Computed values

Compound & Symmetry & System & Functional & Remark & Result & measured \\
\hline
orthorhombic Pb4SnS3Se2 & Imm2 & - & r²SCAN+SOC & - & mean atomic volume 28 Å^3/atom & - \\
monoclinic Pt2Pd2CoNi3 & C2/m & - & DFT (PBEsol) & - & mean atomic volume 13 Å^3/atom & - \\
Cs2SnCl5Br & I4mm & - & DFT (PBEsol) & - & VRH shear modulus G 6.07 GPa; Young's modulus E in the Hill approximation 15.34 GPa; C11 19.74 GPa; C12 5.23 GPa; C13 7.80 GPa & - \\
zircon-type ScAsO4 & - & - & HSE06 hybrid DFT & - & theoretical density 4.382 g cm⁻³; mean nearest-neighbor separation 1.764 Å; a 6.744 Å; c 6.128 Å; ⟨dNN⟩ (As site, 4-fold coordination) 1.686 Å & a = 6.72, c = 6.112 Å (zircon type) \\
tetragonal Ba4Hf3PbO12 & P4/mmm & - & DFT (PBEsol) & without LO-TO splitting & highest-frequency Γ mode without LO–TO splitting 739 1/cm & - \\
monoclinic ZrMoS4 & Cm & - & vdW-DF3-opt1 & - & mean density of states in a window of roughly ±0.2 eV centred on EF 0.585 states/eV per atom & - \\
trigonal Al4P2AsSb & P3m1 & - & GFN1-xTB (tight binding) & - & bulk modulus B 70 GPa & - \\
trigonal AuB & P-3m1 & - & DFT-LDA & - & mean density of states in a window of roughly ±0.2 eV centred on EF 0.361 states/eV per atom; average vF 7.315 10⁵ m/s & - \\
monoclinic Pb3S2Se & C2/c & -2.4% biaxial strain in (001), no Poisson relaxation & HSE06 hybrid DFT & - & calculated bandgap energy 0.5 eV & - \\
orthorhombic Sr4SSe3 & Pmmm & - & HSE06 hybrid DFT & - & calculated bandgap energy 3.2 eV & - \\
monoclinic In4Sb3P & Cm & - & DFT (PBEsol) & - & bulk modulus B 46 GPa & - \\
CoNiCuSn2 & P3m1 & on the lattice of CoNiCuAl2 & HSE06 hybrid DFT & - & mean density of states in a window of roughly ±0.2 eV centred on EF 0.307 states/eV per atom & - \\
BePb2SnTe4 & P2/m & - & DFT (PBEsol) & without LO-TO splitting & highest-frequency Γ mode without LO–TO splitting 158 1/cm & - \\
hexagonal LaAgO2 & P63/mmc & - & HSE06 hybrid DFT & - & mean atomic volume 19 Å^3/atom & - \\
LaNiCuZn & R3m & - & DFT (PBEsol) & - & wavenumber of the lowest-lying optical phonon at the Brillouin zone centre (negative if imaginary) 83.50 1/cm; basal-plane resistivity due to electron-phonon scattering at room temperature 24.45 micro-ohm cm; phonon-limited resistivity along the c axis at room temperature 64.51 micro-ohm cm; electron-phonon coupling parameter 0.557; electronic mean free path ℓ at room temperature 4.397 nm & - \\
Mo2WRu3Ni6 & C2/m & -1.2% biaxial strain in the (001) plane & r2SCAN meta-GGA & - & a 9.028 Å; lattice parameter b 5.074 Å; c 6.424 Å; theoretical density 11.65 g cm⁻³; mean nearest-neighbor separation 2.535 Å; minimum distance from Ru to its nearest neighbors 2.537 Å & - \\
Au3Cu & Pm-3m & -2% biaxial strain in the (110) plane & EAM (force field) & - & wavenumber of the lowest-lying optical phonon at the Brillouin zone centre (negative if imaginary) 75.65 1/cm & - \\
o-HfO2 & Pca21 & - & HSE06 hybrid DFT & without LO-TO splitting & highest-frequency Γ mode without LO–TO splitting 745 1/cm & HfO2 (monoclinic, P21/c): highest zone-centre phonon = 774 cm⁻¹ (highest Raman-active mode, Raman spectroscopy) \\
hexagonal NaBeSb & P-6m2 & - & r2SCAN meta-GGA & - & mean atomic volume 24 Å^3/atom & NaBeSb (P63/mmc): volume = 23.10 Å³/atom (diffraction) \\
cubic ZrNbAl4 & F-43m & - & MS0 & - & calculated bandgap energy 0.0 eV & - \\
tetragonal In3BN2P2 & P-4m2 & +1.5% biaxial strain in (001), no Poisson relaxation & r2SCAN meta-GGA & - & mean density of states in a window of roughly ±0.2 eV centred on EF 0.091 states/eV per atom; ΔE vs. the undeformed cell 5.665 meV atom⁻¹; mean biaxial stress (tension positive) 3.511 GPa & - \\
tetragonal LaGa2Ge2 & I4/mmm & - & optB88-vdW & - & mean density of states in a window of roughly ±0.2 eV centred on EF 0.363 states/eV per atom & - \\
rhombohedral MgSnN2 & R3m & - & HSE06 hybrid DFT & - & calculated bandgap energy 0.7 eV & MgSnN2 (alloy, Fm-3m): band gap = 2.3 eV \\
CaCdBr2 & R-3m & - & PET-OMAD-S (machine-learned potential) & - & ΔEf -1.4 eV/atom & - \\